With GGA-PBEsol, we obtain for orthorhombic tin monosulfide in Pnma (+2% (100) biaxial strain, out-of-plane dimension fixed) (remark: doubtful: it relaxed to a cell whose proportions differ from the given one's by over 8%) an E(ε) − E(0) of 5.656 meV per atom and an average in-plane normal stress (+ tensile, − compressive) of 1.824 GPa.
With GGA-PBEsol, we obtain for ZnTiN2 (zinc titanium nitride) in I-42d (applied [001]–[100] shear of +1.12%) an εs of 15.4.
Calculations on Ti3SSe3Te2 in P3m1 with HSE06+D3(BJ) yield an atomic volume of 21.4 Å^3/atom.
With GGA-PBEsol, we obtain for CaScSb in I4/mmm a DOS near EF (about ±0.2 eV) of 1.193 states/eV per atom, a Hill-averaged shear modulus GH of 30.23 GPa, a Young's modulus (Voigt–Reuss–Hill average) of 76.10 GPa, a C11 of 87.25 GPa, a C12 of 31.47 GPa and a C13 of 33.39 GPa.
With r²SCAN, we obtain for RuIr7 in Fm-3m an electron-phonon coupling constant λ of 0.436 and an electronic MFP λe (T = 300 K) of 7.770 nm.
Calculations on AgCuNi2O4 in P-6m2 with PBEsol+DMFT yield a largest paramagnetic-state d-shell local moment at long times of 1.181 μ_B, a maximum instantaneous local moment of a d shell of 1.577 μ_B and a m*/m_band of 3.575.
With LDA (VWN), we obtain for ordered Ta0.5Nb0.5Ni3 in Cmmm (remark: doubtful: it includes the strain energy of another functional's geometry) an E_mix (ref. TaNi3 and NbNi3, both I4/mmm) of 0.185 meV per atom.
Calculations on GaAl2As3 in C2221 with PBEsol+D3(BJ) yield a calculated minimum direct band gap of 1.294 eV.
With PBEsol on HSE06 bands with spin–orbit coupling, we obtain for ordered Zr0.5Ti0.5S2 in P-3m1 (-0.75% (0001) biaxial strain) (remark: doubtful) a hole mobility at 300 K averaged over directions in the strained plane of 20.80 cm²/(V s).
Calculations on TiGe2O6 in P-31m with LDA yield an εs of 28.7.
Calculations on B2 IrAl in Pm-3m (+1.5% biaxial strain in the (110) plane) with r²SCAN (remark: without LO-TO splitting) yield a maximum zone-center phonon frequency (no LO-TO splitting) of 301 cm⁻¹.
Calculations on SnCGeSi5 in Pmm2 with LDA yield a DOS near EF (about ±0.2 eV) of 0.074 states/eV per atom.
With GGA-PBEsol, we obtain for Ti3Mo3AgCu in R3 a lowest optical phonon frequency at Γ (imaginary shown as negative) of 81.66 cm⁻¹.
Calculations on MgV2F6 in C2/m with r2SCAN+D3(BJ) (remark: not the ground state) yield a mean distance between the fluorine site and the 3 closest atoms of 2.060 Å.
Calculations on VMoPd in P4/nmm with GGA-PBEsol (remark: without LO-TO splitting) yield a maximum zone-center phonon frequency (no LO-TO splitting) of 270 cm⁻¹.
With r²SCAN, we obtain for YZr2N3 in P-3m1 an incompressibility of 230 GPa.
With GGA-PBEsol, we obtain for WC-type NbN in P-6m2 (remark: doubtful) a Drude ħω_p (c-axis component) of 1.471 eV. Experimentally, NbN (Fm-3m) has a plasma energy of 10.6 eV (film, ellipsometry).
With r²SCAN, we obtain for Ga2Al2BAs5 in R3m a formation energy of -0.32 eV per atom.
Calculations on Zr2MoAu in P4/mmm with GGA-PBEsol yield a C13 of 121.6 GPa, a C33 of 190.8 GPa, a C44 of 36.52 GPa, a direction-averaged Drude plasma frequency of 4.796 eV, an in-plane Drude plasma frequency of 4.594 eV and a Drude ħω_p (c-axis component) of 5.178 eV.
With r2SCAN+D3(BJ)-ATM, we obtain for YSc2AlO6 in R3 a CBM effective mass of 2.02 m_0.
Calculations on MgO in Fm-3m (+1.5% shear strain between [001] and [110]) with LDA yield an E(ε) − E(0) of 1.000 meV per atom and a τ of 2.326 GPa.
Calculations on CaGaPO in P3m1 with B1WC yield a calculated band gap of 2.71 eV.
With BLYP, we obtain for LiInO2 (lithium indium oxide) in I-42d a CBM effective mass of 0.34 m_0.
Calculations on zinc-blende ZnS in F-43m with PBEsol+U+D3(BJ)-ATM (remark: without LO-TO splitting) yield a maximum zone-center phonon frequency (no LO-TO splitting) of 295 cm⁻¹. In the lab, it shows a highest zone-centre phonon of 276.9 cm⁻¹ (inelastic neutron scattering at room temperature).